{"formula": "312 MAX phase Ti3GeC2", "xc": "r2SCAN0", "volume [Å^3/atom]": 12.0}
{"formula": "gamma-dinickel orthosilicate", "xc": "DFT-LDA", "calculated electronic band gap [eV]": 0.78}
{"formula": "V6O13", "sg": "C2/m", "xc": "BLYP", "V spin moment [μB]": 0.77, "O spin moment [μB]": 0.11}
{"formula": "B2 TiRu", "sg": "Pm-3m", "xc": "r2SCANh", "unit-cell parameter a [Å]": 3.058, "measured": "a = 3.06 Å (CsCl type)"}
{"formula": "C14 Laves phase TaFe2", "xc": "B3LYP", "Ta spin moment [μB]": 0.42, "Fe spin moment [μB]": 2.88}
{"formula": "manganese germanium phosphide chalcopyrite", "xc": "RPBE", "formation energy from the elements [eV atom⁻¹]": -0.14}
{"formula": "K2FeGe3Se8", "sg": "P21", "xc": "vdW-DF-cx", "remark": "in its own antiferromagnetic order", "magnetic moment [Bohr magnetons per atom]": 0.00}
{"formula": "1T-zirconium disulphide", "sg": "P-3m1", "case": "at the r2SCAN+rVV10 geometry", "xc": "QSGW with the vertex", "calculated electronic band gap [eV]": 1.95, "measured": "band gap = 1.7 eV"}
{"formula": "barium nickel tetrafluoride (BaNiF4)", "sg": "Cmc21", "xc": "HSE", "calculated minimum vertical gap between the valence and conduction bands [eV]": 6.23}
{"formula": "NH6AsO4", "sg": "I-42d", "xc": "revPBE+D3", "formation energy from the elements [eV atom⁻¹]": -0.84, "measured": "formation enthalpy = -1059.8 kJ/mol, or -0.91534 eV/atom (single crystal, 298.15 K)"}
{"formula": "higher manganese silicide Mn15Si26", "xc": "PBE0", "volume [Å^3/atom]": 12.3, "measured": "volume = 12.18 Å³/atom (diffraction)"}
{"formula": "wolframite-type magnesium molybdate", "xc": "DFT-LDA", "remark": "of the electrons alone, at long wavelengths", "optical refractive index": 2.22, "birefringence": 0.279, "measured": "MgMoO4 (C2/m): refractive index = 1.83 (powder, at 589 nm, middle principal value, grain immersion in white light)"}
{"formula": "tetraindium tritelluride (In4Te3)", "sg": "Pnnm", "xc": "r2SCAN0", "calculated electronic band gap [eV]": 1.47, "measured": "band gap = 0.48 eV"}
{"formula": "LiSrBO3", "sg": "P21/c", "xc": "revPBE", "unit-cell parameter a [Å]": 6.787, "b [Å]": 6.727, "unit-cell parameter c [Å]": 7.997, "β [degrees]": 124.36, "measured": "a = 6.476, b = 6.684 Å (diffraction, on the paper's own axes)"}
{"formula": "LuCoC2", "sg": "Amm2", "xc": "r²SCAN", "unit-cell parameter a [Å]": 3.435, "b [Å]": 4.442, "unit-cell parameter c [Å]": 5.911, "measured": "a = 3.423, b = 4.489, c = 5.992 Å (orthorhombic CeNiC2-type, 298 K, Amm2 setting, single crystal XRD, on the paper's own axes)"}
{"formula": "BaCuB2O5", "sg": "C2", "case": "on the r2SCAN+rVV10 structure", "xc": "HSE", "remark": "on the structure from r²SCAN+rVV10", "optical permittivity ε_opt": 2.96}